DFT results

compound	symmetry	system	theory	remark	result	lab value
ZrTe₂ (zirconium ditelluride)	No. 164	2D form, 3 monolayers	PBE+D3(BJ)	-	E_vac − E_F 4.9 eV	-
SiSe₂ (silicon diselenide)	No. 72	-	PBE+D3(BJ)	-	a-axis lattice constant 5.859 Å; b lattice parameter 9.485 Å; c lattice constant 5.838 Å; volumetric mass density 3.809 g/cm^3; avg. NN distance r_NN 2.295 Å; average distance from Se to its 2 nearest neighbors 2.295 Å	a = 6.003 Å (quoted from Pearson's Handbook, on the paper's own axes), density 3.65 g/cm³
WZ aluminum arsenide	-	-	DFT-PBE	-	atomic volume 24 Å³/atom	AlAs (F-43m): volume 22.67 Å³/atom (diffraction)
ordered In₀.₅Al₀.₅Se₀.₅Te₀.₅	No. 6	-	PET-OMat-S+D3(BJ) (machine-learned potential)	-	K_0 27 GPa	-
ordered Sb₂S₁.₅Se₀.₅Te	No. 6	2D form, 2 monolayers	PET-OMat-S+D3(BJ) (machine-learned potential)	-	cleavage energy E_cl 0.3 J/m2	-
AgLiCl2	R-3m	(10-10) surface, 7.5 Å film	DFT (LDA)	doubtful: it includes the strain energy of another functional's geometry	surface energy per unit area 0.4 J/m2	-
SnBiInTe4	R3m	sheet, 1 layer	rev-vdW-DF2	-	formation energy -0.2 eV atom⁻¹	-
AgInPt₃O₈	No. 160	neutral vacant oxygen site (site 2 of 4), supercell of 26 atoms	HSE06@PBE	-	calculated widest DOS gap near the Fermi level E_F 1.385 eV; calculated HOMO-LUMO energy gap ΔE_HL 1.385 eV	-
NaCrSe2	R-3m	-	DFT-PBEsol	-	calculated band gap E_g 0.7 eV	-
BaNbS₃	No. 194	-	DFT-PBEsol	-	atomic volume 22 Å³/atom	-
VFeCoGe	No. 216	-	WC	doubtful: the average over energy may be far from the value at the Fermi level itself, and can even change the other way	DOS spin polarization near E_F 55.94 %	-
NaNbS3	R3m	-	DFT-PBE	-	a-axis lattice constant 6.847 Å; c lattice constant 8.714 Å; volumetric mass density 2.986 g/cm^3; avg. NN distance r_NN 2.441 Å; average distance from Na to its 12 nearest neighbors 3.486 Å	-
SnCSi₁₄	No. 111	neutral vacant silicon site (site 5 of 5), supercell of 32 atoms	DFT (r2SCAN)	-	calculated HOMO-LUMO energy gap ΔE_HL 0.000 eV	-
ordered Mg₀.₅Hg₀.₅Se₀.₅Te₀.₅	No. 160	neutral fluorine in an interstitial position, supercell of 28 atoms	DFT-PBEsol	-	maximum host-atom displacement 0.518 Å	-
Sn₃Se₅S	No. 146	-	HSE06@PBE	-	calculated band gap E_g 1.1 eV	Sn3Se5S (alloy, P-3m1): optical gap 1.41 eV (300 K, piezoreflectance)
VWGe₂Si₂	No. 65	-	DFT-PBE	-	near-Fermi-level density of states (DOS, window half-width ≈ 0.2 eV) 0.355 states/eV per atom; VRH shear modulus G 141.0 GPa; E_Hill 333.4 GPa; ν_H 0.182; aggregate compressional wave velocity V_P 6.541 km s⁻¹; transverse wave speed c_T in a polycrystalline solid 4.079 km s⁻¹	-
AlSb (aluminum antimonide)	-	neutral vacant aluminum site, supercell of 32 atoms	hybrid DFT (HSE06)	doubtful: the moment doesn't fit the electron count, so bands are partly filled on this k-mesh	net magnetic moment of the simulation cell (spin only) 0.749 μ_B; maximum local spin moment 0.075 μ_B	-
rock-salt PbSe	Fm-3m	(110) surface, 13.1 Å film	DFT-PBEsol	doubtful: it includes the strain energy of another functional's geometry	surface energy per unit area 0.4 J/m2	-
Ba4ICl7	Pm	neutral H interstitial, 24-atom cell	r2SCAN+D4	doubtful	calculated widest DOS gap near the Fermi level E_F 2.531 eV	-
V₂CoNiSi₂	No. 160	neutral vacant nickel site, 24-atom cell, μ_i = μ_i(pure element)	MACE-MPA-0 (machine-learned potential)	-	ΔE_f 1.3 eV	-
In₃Ga₃Sb₅As	No. 8	-	DFT (LDA)	-	atomic volume 30 Å³/atom	-
WGe₂ (tungsten digermanide)	No. 139	(101) slab, 9.3-Å-thick slab	DFT-PBE	-	near-Fermi-level density of states (DOS, window half-width ≈ 0.2 eV) 0.419 states/eV per atom	-
HfMo2Si6	C222	(001) surface, 19.5 Å film	DFT (r2SCAN)	-	E_vac − E_F 4.2 eV	-
ordered SnS₀.₄Se₀.₆	No. 166	-	PW91	doubtful: it includes the strain energy of another functional's geometry	formation energy -0.4 eV atom⁻¹	-
VCoNiSi₃	No. 160	(112̄0) slab, 7.6-Å-thick slab	DFT-PBEsol	-	avg. NN distance r_NN 2.274 Å; geometric slab thickness excluding atomic radii 5.724 Å; minimum distance between any two atoms 2.231 Å	-
Ni₃FePd₅Co₃	No. 157	-	WC	-	near-Fermi-level density of states (DOS, window half-width ≈ 0.4 eV) 1.147 states/eV per atom; DOS spin polarization near E_F -65.46 %; maximum local spin moment 2.915 μ_B	-
NaPt2Se3	P63mc	neutral Se vacancy (site 1 of 2), 24-atom cell, from the pure elements	PET-OMat-S (machine-learned potential)	-	ΔE_f 2.4 eV	-
Hf₂TiN₃	No. 139	(110) slab, 8.9-Å-thick slab	DFT-PBE	-	near-Fermi-level density of states (DOS, window half-width ≈ 0.2 eV) 0.440 states/eV per atom	-
MnP-type platinum silicide	-	-	DFT-PBEsol	-	near-Fermi-level density of states (DOS, window half-width ≈ 0.2 eV) 0.223 states/eV per atom	-
ordered Sc₀.₅In₀.₂₅Al₀.₂₅N	No. 166	(112̄0) slab, 4.7-Å-thick slab	DFT (r2SCAN)	-	IP 3.9 eV	-
Hf4TeSe6S	P3m1	-	HSE06@PBE	-	calculated band gap E_g 0.8 eV	-
α-V2O5	Pmmn	sheet, 2 layers	hybrid DFT (HSE06)	-	IP 9.8 eV	-